First-principles data

formula & space group & case & theory & remark & result & measured \\
\hline
rock-salt BeO & - & - & DFT-PBEsol & - & volume 5.9 Å³ per atom & BeO (P63mc): volume 6.90 Å³/atom (diffraction) \\
Pt$_{2}$AgRu & P3m1, no. 156 & - & DFT-PBEsol & - & volume 15.0 Å³ per atom & - \\
Mg$_{3}$CaS$_{4}$ & Pm$\bar{3}$m, no. 221 & - & PET-OMAD-S (machine-learned potential) & - & bulk modulus 75 GPa & - \\
Mg$_{3}$Sb$_{2}$ & P$\bar{3}$m1, no. 164 & uniaxially strained by -0.5% along [11$\bar{2}$0] & DFT-PBEsol & - & volume 25.8 Å³ per atom & unstrained Mg3Sb2 (P-3m1): volume 26.18 Å³/atom (diffraction) \\
CuS & P6$_{3}$/mmc, no. 194 & - & DFT-PBEsol & - & volume 14.2 Å³ per atom & CuS (Cmcm): volume 16.71 Å³/atom (8 K, diffraction) \\
hcp Tc & P6$_{3}$/mmc, no. 194 & - & DFT-PBEsol & - & lattice constant a 2.722 Å; lattice constant c 4.355 Å; density 11.63 g/cm³; mean distance to the nearest neighbour 2.685 Å & a = 2.741, c = 4.398 Å (hcp, 298 K), density 11.5 g/cm³ (at STP) \\
T2-MgAl2C2 & P-3m1 & -1% uniaxial strain along [11-20] & DFT-PBEsol & - & energy relative to the unstrained cell 0.924 meV/atom; uniaxial stress, positive in tension -2.593 GPa & - \\
α-Ti & P6$_{3}$/mmc, no. 194 & - & PW91 & - & resistivity times mean free path, ρλ (in the basal plane) 12.72 10⁻¹⁶ Ω m²; resistivity times mean free path, ρλ (along c) 9.995 10⁻¹⁶ Ω m² & - \\
O1-TiLiS$_{2}$ & - & +0.8% biaxial strain parallel to (11$\bar{2}$0) & DFT (LDA) & - & volume 15.0 Å³ per atom & unstrained TiLiS2 (P-3m1): volume 16.03 Å³/atom (diffraction) \\
ZnCd$_{2}$S$_{3}$ & I$\bar{4}$m2, no. 119 & - & DFT-PBE & without LO-TO splitting & top optical phonon 292 cm⁻¹ & - \\
PdCs$_{2}$C$_{2}$ & P$\bar{3}$m1, no. 164 & - & DFT-PBE & - & volume 30.3 Å³ per atom & volume 29.02 Å³/atom (diffraction) \\
alpha-quartz SiO$_{2}$ & - & +1.2% biaxial strain parallel to (0001) & BKS (force field) & - & energy relative to the unstrained cell 1.056 meV/atom; mean in-plane stress, positive in tension 1.086 GPa & - \\
Mo & Im-3m & - & DFT-PBEsol & - & bulk modulus 281 GPa & bulk modulus 273 GPa (bcc, 298 K) \\
LiBa$_{3}$ & Fm$\bar{3}$m, no. 225 & - & DFT-PBE & - & calculated band gap 0.00 eV & - \\
B$_{3}$N$_{2}$P & I$\bar{4}$m2, no. 119 & - & PET-OMAD-S (machine-learned potential) & - & energy of formation -0.63 eV per atom & - \\
rock-salt ScSb & - & +0.5% biaxial strain parallel to (110) & DFT-PBEsol & without LO-TO splitting & top optical phonon 222 cm⁻¹ & - \\